We ran r²SCAN+rVV10 on monoclinic Ag<sub>3</sub>AuS<sub>2</sub> (space group C2/m) and found that its magnetic moment is 0.0 μB/atom.
We ran r²SCAN, of the electrons alone on orthorhombic Rb<sub>2</sub>BeSe<sub>2</sub> (space group Ibam) and found that its refractive index is 1.951 and its birefringence is 0.130.
We ran DFT (r2SCAN) on rhombohedral YScSe<sub>2</sub> (space group R-3m) and found that its least plasma energy over polarisations is 5.71 eV, its share of sunlight that a flat surface absorbs is 34 %, its plasmonic quality −ε1/ε2 at 633 nm is 1.69, its reflectance at 633 nm is 67 % and its share of daylight that a film 10 nm thick passes is 75 %.
When orthorhombic NbRhGe (space group Pnma) is calculated with DFT (r2SCAN), the magnetic moment is 0.0 μB/atom.
When orthorhombic Cs<sub>2</sub>Zn(N<sub>3</sub>)<sub>4</sub> (space group Pca2<sub>1</sub>) is calculated with DFT (r2SCAN), the formation energy is 0.1 eV/atom.
When CaMg4Ge3 (space group P4/mmm) is calculated with DFT (r2SCAN), the magnetic moment is 0.0 μB/atom.
We ran DFT (r2SCAN) on trigonal CsAu<sub>3</sub>S<sub>2</sub> (space group P-3m1) and found that its formation energy is -0.6 eV/atom.
When cubic Na<sub>3</sub>SbSe<sub>4</sub> is calculated with r²SCAN+rVV10, the volume is 26 Å³/atom. As measured, Na3SbSe4 (I-43m) has a volume of 26.38 Å³/atom (diffraction).
When cubic CdPb<sub>3</sub> (space group Pm-3m) is calculated with DFT (r2SCAN), the volume is 29 Å³/atom.
When monoclinic Au<sub>2</sub>SbP<sub>2</sub> (space group C2/m) is calculated with DFT (r2SCAN), the mean absorption of a small sphere in water from 400 to 700 nm is 11.6 μm² per μm³.
When tetragonal LaFeO<sub>4</sub> (space group I4<sub>1</sub>/amd) is calculated with r²SCAN+U, the density is 4.76 g/cm³ and the energy above competing phases is 203 meV/atom.
When cubic Zr<sub>3</sub>Pd<sub>4</sub>As<sub>4</sub> (space group P-43m) is calculated with r²SCAN+rVV10, the volume is 20 Å³/atom.
When hexagonal NaInTi<sub>2</sub>O<sub>2</sub> (space group P-6m2) is calculated with DFT (r2SCAN), the computed band gap is 0.0 eV.
We ran r²SCAN+rVV10 on monoclinic Ag<sub>2</sub>Hg<sub>5</sub>Al<sub>4</sub>Se<sub>12</sub> (space group P2<sub>1</sub>) and found that its volume is 26 Å³/atom.
We ran DFT (r2SCAN) on K2NiF4-type CaNdAlO<sub>4</sub> (space group I4mm) (remark: 4f moments left out) and found that its magnetic moment is 0.0 μB/atom.
When Zr3B4N (space group R-3m) is calculated with DFT (r2SCAN), the magnetic moment is 0.0 μB/atom.
We ran r²SCAN, for one domain at 0 K on TiGeO4 (space group I-4m2) and found that its size of the longitudinal piezoelectric coefficient d along c is 0.0 pC/N.
When monoclinic AuSbO<sub>3</sub> (space group C2/m) is calculated with r²SCAN+rVV10, the magnetic moment is 0.0 μB/atom.
When monoclinic RbI<sub>3</sub> (space group C2/m) is calculated with rev-vdW-DF2, the formation energy is -0.7 eV/atom. As measured, RbI3 (orthorhombic, Pnma) has a formation enthalpy of -345 kJ/mol.
We ran r²SCAN, of the electrons alone, at long wavelengths on rhombohedral K<sub>3</sub>SbS<sub>4</sub> (space group R3c) and found that its refractive index is 1.902 and its birefringence is 0.018.
We ran DFT (r2SCAN) on hP6-WB<sub>2</sub> and found that its resistivity at 300 K of a square wire 8 nm wide in r2SCAN is 19.2 μΩ cm.
When hexagonal YAuSi (space group P6<sub>3</sub>/mmc) is calculated with DFT (PBE), the volume is 21 Å³/atom. As measured, YAuSi (P63mc) has a volume of 20.03 Å³/atom (diffraction).
When hexagonal LuRh<sub>3</sub>B<sub>2</sub> (space group P6/mmm) is calculated with PBEsol, from the Fermi surface, the mean plasma frequency is 4.91 eV.
When triclinic CaZrF<sub>6</sub> (space group P-1) is calculated with r²SCAN, of the electrons alone, at long wavelengths, the refractive index is 1.567 and the birefringence is 0.036.